DFT results

## Hg$_{2}$PdRb$_{2}$Cl$_{8}$ (C2/m)
r²SCAN results
lattice parameter a: 11.55 angstrom
cell parameter along the b axis: 6.845 angstrom
unit-cell parameter c: 9.896 angstrom
crystal density: 4.329 g cm⁻³
average distance from each atom to its closest neighbor: 2.489 angstrom
cell angle beta (conventional cell): 109.4 °
experiment: a = 11.462 Å (on the paper's own axes)

## TaWN2 (P-6)
r²SCAN results
lattice parameter a: 5.173 angstrom
unit-cell parameter c: 5.782 angstrom
crystal density: 14.60 g cm⁻³
average distance from each atom to its closest neighbor: 2.058 angstrom